First-principles data

| Formula | Space group | System | Functional | Result | observed |
|---|---|---|---|---|---|
| alpha-germanium selenide | Pnma | - | HSE06 | calculated largest spacing between adjacent energy levels near the Fermi level 1.371 eV; calculated HOMO-LUMO energy gap ΔEHL 1.371 eV | band gap = 1.13 eV (single crystal, room-temperature absorption) |
| Pd3Ni7 | C2/m | (100) surface, 6.4 Å film | PBEsol | net magnetic moment μ 0.6 μB per atom | - |